DFT results

sodium uranium sulfide Na2US3 [C2/m] by MACE-MPA-0+D3(BJ) (machine-learned potential) => volume per atom 21.9 Å³ per atom
Pb3CdSSe3 [P4mm], (001) in-plane biaxial strain of -0.5% by PET-OMat-S (machine-learned potential) => volume per atom 27.7 Å³ per atom
zirconium hafnium germanide Zr2Hf2Ge3 [C2/m] by PBEsol => volume per atom 20.8 Å³ per atom
Hf2RhCu3Al2 intermetallic [P3m1] by r²SCAN => volume per atom 15.4 Å³ per atom
PdN2F14 [I4/m], (001) in-plane biaxial strain of +3% by HSE06+D3 => volume per atom 13.3 Å³ per atom
TiSiO4 [Cmmm] by SevenNet-l3i5 (machine-learned potential) => volume per atom 9.3 Å³ per atom
keatite (SiO2) [P43212] by Vashishta (force field) => volume per atom 13.6 Å³ per atom; vs experiment: volume = 13.22 Å³/atom (293 K, diffraction)
strontium uranium manganese oxide Sr2UMnO6 [Fm-3m] by SevenNet-l3i5 (machine-learned potential) => volume per atom 14.8 Å³ per atom
Li2SOH2 [Pm] by MACE-MPA-0 (machine-learned potential) => volume per atom 12.3 Å³ per atom
ReRh5Ni2 intermetallic [I4/mmm], under 4 GPa pressure by PBEsol => volume per atom 12.7 Å³ per atom
ordered Mg0.25Hg0.75Te [Amm2] by PET-OMat-S (machine-learned potential) => volume per atom 36.3 Å³ per atom
nickel tin antimonide Ni4SnSb [P4mm] by HSE06 => volume per atom 14.2 Å³ per atom
Rb2MnF6 [P63mc], spins ferromagnetic by PBEsol => volume per atom 16.2 Å³ per atom; vs experiment: Rb2MnF6 (P63mc): volume = 15.67 Å³/atom (diffraction)
Hg3Cu7 intermetallic [C2/m] by PET-OMAD-S (machine-learned potential) => volume per atom 14.0 Å³ per atom
CS2 [Pnma], under 1 GPa pressure by r2SCAN+D3(BJ) => volume per atom 23.3 Å³ per atom
BaRhIrSn2 intermetallic [I-4m2] by HSE06 => volume per atom 23.9 Å³ per atom
HgPb4SSe4 [R3m] by HSE06 => volume per atom 36.3 Å³ per atom
K5CuSb2 [R-3m] by PET-OMat-S (machine-learned potential) => volume per atom 36.8 Å³ per atom
copper telluride Cu2Te3 [R-3m] by LDA => volume per atom 21.7 Å³ per atom
yttrium tantalum oxide YTaO4 [Cmc21], +3% axial strain in the [001] direction by PBEsol => volume per atom 13.3 Å³ per atom; vs experiment: unstrained YTaO4 (P2/c): volume = 12.22 Å³/atom (diffraction)
Pt2P [P4/mmm] by SCAN+rVV10 => volume per atom 15.3 Å³ per atom
W2Mo2CrC5 [Pm], Amm2 order with 0% unlike pairs by PET-OMat-S (machine-learned potential) => volume per atom 10.1 Å³ per atom
vanadium selenide V3Se [I-42m], +4.5% axial strain in the [001] direction by HSE06 => volume per atom 13.5 Å³ per atom
β-YbBO3 by SevenNet-l3i5 (machine-learned potential) => volume per atom 12.6 Å³ per atom; vs experiment: YbBO3 (P63/mcm): volume = 10.53 Å³/atom (diffraction)
WHfSiGe3 [C2] by PBEsol => volume per atom 15.7 Å³ per atom
tetragonal KNbO3, (110) in-plane biaxial strain of -2% by r²SCAN => volume per atom 12.6 Å³ per atom; vs experiment: unstrained KNbO3 (P4mm): volume = 12.98 Å³/atom (diffraction)
n-decane (C10H22) by r2SCAN+D3(BJ) => volume per atom 7.3 Å³ per atom; vs experiment: volume = 7.93 Å³/atom (150 K, diffraction)
scandium titanium vanadium oxide ScTi2VO6 [R3] by PBEsol (remark: doubtful) => volume per atom 10.5 Å³ per atom
Hg3Zn5S5Se3 [P3m1], (0001) in-plane biaxial strain of +1% by SOGGA => volume per atom 22.6 Å³ per atom
hafnium tantalum vanadium oxide HfTa2VO8 [C222], under 9 GPa pressure by MACE-MPA-0 (machine-learned potential) => volume per atom 12.7 Å³ per atom
PtNi2Ga intermetallic [I-4m2], under 7.5 GPa pressure by MACE-MPA-0 (machine-learned potential) => volume per atom 12.4 Å³ per atom
cadmium hafnium oxide CdHfO3 [R3], ordered, space group R3, 88% unlike pairs by r²SCAN => volume per atom 12.9 Å³ per atom